Computed values

- CdHgZn2Se4 [P-42m], on the lattice of CdHgZn2S4: HSE06 calculated smallest direct gap 1.675 eV
- Al5N2P2As [Imm2, No. 44], lattice parameters set to Ga5N2P2As values: r2SCANh calculated smallest direct gap 2.370 eV
- RbKLiRhH6 [P3m1, No. 156]: HISS+SOC calculated smallest direct gap 5.077 eV
- monoclinic KO3Cl: r²SCAN calculated smallest direct gap 6.024 eV [measured: band gap = 8.0 eV (reflection and photoemission yield spectra)]
- CsNaSe [P42/mmc, No. 131]: revM11 calculated smallest direct gap 5.913 eV
- Al3BN3P [P3m1]: B3PW91 calculated smallest direct gap 2.945 eV
- ZnAlAsSe [R3m, No. 160], (0001) in-plane biaxial strain of -1%: PBEsol calculated smallest direct gap 1.335 eV
- SnPtS2Se2 [C2/m, No. 12], [001] axis strained uniaxially by +1.6%: LDA calculated smallest direct gap 0.828 eV
- MgZn3S2Se2 [R3m, No. 160]: HSE06 calculated smallest direct gap 2.651 eV
- LiGaC [F-43m, No. 216], lattice parameters set to LiAlC values: LC-ωPBE calculated smallest direct gap 8.224 eV
- MgZnO2 [C2/m, No. 12], [010] axis strained uniaxially by -3%: mBJ calculated smallest direct gap 4.335 eV [measured: MgZnO2 (alloy, P63mc): band gap = 4.5 eV (film)]
- Hf4Au4InGa3 [P-43m, No. 215], at a pressure of 2 GPa: TASK calculated smallest direct gap 0.813 eV
- chalcopyrite silver selenogallate, at a pressure of 1.5 GPa: B3PW91 calculated smallest direct gap 1.696 eV [measured: AgGaSe2 (I-42d) at ambient pressure: band gap = 1.76 eV (single crystal, 295 K, optical absorption edge)]
- Ba2SeH2 [I4/mmm]: SCAN0 calculated smallest direct gap 3.912 eV
- GeSiC2 [R3m, No. 160], at a pressure of 20 GPa: WC (remark: doubtful: the gap is so narrow that the bands may be crossed or inverted) calculated smallest direct gap 1.946 eV
- In5As4Sb [I-4m2, No. 119], ε = +2.4% along [001], all other strain components zero: HISS+SOC calculated smallest direct gap 0.224 eV, energy relative to the unstrained cell 4.910 meV/atom, uniaxial stress, positive in tension 2.175 GPa